First-principles data

Mg3CoF8 (C2/m) by LDA+U → highest spin moment of any atom 2.708 μ_B
PoHgSe$_2$ (#12), 2D sheet, layer count 3 by HSE06+D3 → ionisation energy 5.32 eV
WHfTeS3 (Cm) by DFT-HSE06 (remark: doubtful: it includes the strain energy of another functional's geometry) → ΔE$_f$ -0.84 eV per atom
KTlO (#12) by DFT-PBEsol → mean atomic volume 22.8 Å3/atom; vs experimental value: volume 23.41 Å³/atom (diffraction)
(100) K$_2$NaSbO$_4$ surface (#82), 12.2 Å thick by DFT-PBEsol → mean nearest-neighbor separation 2.125 Å, slab thickness between the outermost nuclei 10.78 Å, closest atom–atom distance 1.873 Å
(010) ordered Ta$_{0.5}$Nb$_{0.5}$Mo surface (#35), 9.2 Å thick by rev-vdW-DF2 → theoretical band gap 0.00 eV
stannite Cu2CdGeSe4 (I-42m), Ca substituting for Cd, 1 in 4 by DFT-HSE06 → lattice constant a 5.870 Å, cell parameter along the c axis 11.01 Å, mean dopant-site bond length (CN = 4) 2.796 Å, relative change in volume per atom 1.321 %
ZrSn2S2Se4 (P3m1), Bi substituting for Sn (next to 3 S and 3 Se), 1 in 8 by SCAN0 (remark: doubtful) → theoretical widest gap in the density of states around E$_F$ 0.612 eV, net spin magnetic moment per cell 0.500 μ_B, highest spin moment of any atom 0.056 μ_B
ordered SnSe$_{0.5}$S$_{0.5}$ (#6) by mBEEF → energy at which optical absorption first reaches 10 per micrometre 1.290 eV, spectral reflectance at 589 nm 54.14 %, refractive index at 589 nm 4.817, k (589 nm) 2.860, refractive index at 193 nm 1.024, k (193 nm) 1.923
ZrPt$_2$Se$_5$Te (#8) by r²SCAN+D3(BJ) → mean atomic volume 24.2 Å3/atom
Mg$_3$PdGa$_2$Al$_3$ (#189) by PET-OMat-S (machine-learned potential) → bulk modulus B$_0$ 67 GPa
(100) CaPtZnAl$_2$ surface (#107), 12.4 Å thick by SevenNet-l3i5 (machine-learned potential) → γ$_{surf}$ 0.94 J/m²
Na$_2$H$_2$Cl$_3$F (#6) by RPA@r²SCAN → excess enthalpy over a mechanical mixture of Pnnm NaHF$_2$ and Pnnm NaHCl$_2$ 11.63 meV/atom
CuSnSb (#156) by DFT-PBEsol → bulk modulus B$_0$ 39 GPa
(110) TiVMoCo surface (#216), 4.2 Å thick by DFT-r2SCAN → mean nearest-neighbor separation 2.366 Å, slab thickness between the outermost nuclei 2.295 Å, closest atom–atom distance 2.294 Å
(11$\bar{2}$0) RbCrSe$_2$ surface (#164), 7.6 Å thick by GW (G0W0@r²SCAN) → theoretical band gap 1.72 eV